formula, symmetry, case, functional, volume [Å³/atom], expt.
AlInNb2O8, Cm, -, PET-OMAD-S (machine-learned potential), 13.1, -
zircon-type gadolinium(III) arsenate, -, -, SOGGA, 13.5, -
MgCu4Sn, "F-43m, no. 216", +1% (001) biaxial strain, r2SCAN meta-GGA, 14.4, -
In2GeCl2Br2, "Immm, no. 71", -, r²SCAN+rVV10, 29.1, -
GeSi5, "I-4m2, no. 119", uniaxial [001] strain of -0.8%, DFT (PBEsol), 20.3, -
2H-SiC, P63mc, +2.4% uniaxial strain along [1-100], Tersoff (force field), 10.5, unstrained SiC (P63mc): volume 10.34 Å³/atom (diffraction)
WZ aluminium arsenide, -, -, r²SCAN+D3(BJ), 22.6, AlAs (F-43m): volume 22.67 Å³/atom (diffraction)
ordered Zn0.2Hg0.8S0.2Se0.8, "Imm2, no. 44", -, HISS, 26.8, -